Computed values

DFT-LDA predicts that 1T-HfS₂ in P3̄m1 has a harmonic mean of the directional hole effective masses of 0.618 m0.

RPBE gives MnFePt₂ in I4̄m2 (uniaxial [001] strain of -1.5%, laterally clamped) a density of states within about 0.2 eV of the Fermi energy of 0.648 states/eV per atom, a mean Fermi velocity ⟨v_F⟩ of 3.378 10⁵ m/s, a near-E_F spin polarization of 52.03 % and a highest spin magnetic moment among all atomic sites of 3.516 μB.

DFT (PBEsol) gives Cu₃O₂Se in P6̄m2 a D_calc of 6.255 g/cm3, a ⟨d_NN⟩ of 1.933 Å, a unit cell dimension a of 3.466 Å, a cell length c of 15.39 Å and a mean first-shell distance at the O site of 2.022 Å.

r2SCAN+D3(BJ)-ATM gives ScB₃N₄ in Imm2 (in the AlB₃N₄ lattice) a density of states within about 0.2 eV of the Fermi energy of 0.175 states/eV per atom.

DFT-LDA predicts that cubic PbHfO₃ (Pmmm initial structure) has an average volume per atom of 13.5 A^3/atom. In the lab, PbHfO3 (Pbam) shows a volume of 13.97 Å³/atom (diffraction).

r2SCAN meta-GGA gives In₂ScGaO₆ in P6̄m2 (in the In₂ScAlO₆ lattice) a bulk modulus B_0 of 203 GPa.

DFT (PBE) gives Mg3SSeTe in P3m1 (+1% uniaxial strain along [11-20]) a harmonic mean of the directional hole effective masses of 0.476 m0, an energy relative to the unstrained structure of 0.374 meV/atom and a longitudinal stress in uniaxial tension (+) or compression (−) of 0.434 GPa.

GFN1-xTB (tight binding) predicts that AlB₅N₆ in P6̄2m has a calculated minimum direct band gap of 1.925 eV.

PET-OMat-S (machine-learned potential) predicts that In₃Ga₄P₇ in R3m has an average volume per atom of 23.2 A^3/atom.

PW91 predicts that MoSiC₂ in P6₃mc (+2% (0001) biaxial strain) (remark: doubtful: the average over energy may be far from the value at the Fermi level itself, and can even change the other way) has a density of states within about 0.2 eV of the Fermi energy of 0.352 states/eV per atom.

r2SCAN meta-GGA gives Ga₃AlN₄ in Pm (+4.5% [010]/[001] shear strain) a harmonic mean of the directional hole effective masses of 0.570 m0.

DFT (PBE) predicts that MgZnO₂ in Pmn2₁ has a harmonic mean of the directional hole effective masses of 0.841 m0.

HSE06@PBE gives Cd₂HgZn₃S₆ in P3m1 (in the Mg₂HgZn₃S₆ lattice) a calculated E_g of 1.93 eV.

DFT (PBE) gives Nb3Ti2N5 in I4/mmm an average volume per atom of 10.4 A^3/atom.

GLLB-SC gives GeSi₂N₄ in Cc ((001)-plane biaxial strain: -3%, cell clamped out of plane) a calculated E_g of 5.65 eV.

GW (G0W0 from PBE) predicts that BN in F-43m (+1.5% biaxial strain in the (111) plane) has a calculated minimum direct band gap of 10.69 eV. As measured, BN (hexagonal (h-BN), P63/mmc) has a smallest direct gap of 6.45 eV (film, doped, 300 K, photocurrent excitation spectroscopy).

DFT (PBEsol) gives Mg₃Zn₂CdS₃Se₃ in P31m ([0001] axis strained uniaxially by +2.4%) an average volume per atom of 23.6 A^3/atom.

DFT-LDA gives α-LiGaO₂ a unit cell dimension a of 2.877 Å, a cell length c of 14.15 Å, a D_calc of 5.338 g/cm3, a ⟨d_NN⟩ of 2.008 Å and a min. NN distance for Ga of 1.977 Å. As measured, it has a = 2.911, c = 14.47 Å (α, trigonal). As measured, LiGaO2 (phase not stated) has a density of 4187 kg/m³ (single crystal, orthorhombic 2mm).

DFT (PBEsol) gives Cu₃SbTe₄ in Pm3̄m a D_calc of 7.447 g/cm3, a ⟨d_NN⟩ of 2.841 Å, a unit cell dimension a of 5.682 Å and a mean Cu-site bond distance (CN = 6) of 2.841 Å.

DFT (PBE) gives LaBiAl₂O₆ in I4̄2m an average volume per atom of 11.1 A^3/atom.

DFT (PBEsol) gives fluorite-type PtAl₂ (+1% (001) biaxial strain) a wavenumber of the lowest-lying optical phonon at the Brillouin zone centre (negative if imaginary) of 233.9 1/cm.

SCAN predicts that Ru₄GeSi₃ in R3 has a calculated minimum direct band gap of 0.399 eV.

PET-OMat-S (machine-learned potential) predicts that NiGaZn₂ in P4/mmm has an average volume per atom of 14.5 A^3/atom.

DFT (PBE) gives Mg₂GeSnN₄ in Pc (-1% (001) biaxial strain) a maximum first-shell N–neighbour separation r_max of 2.159 Å and a strain component in the direction normal to (001) of 0.742 %.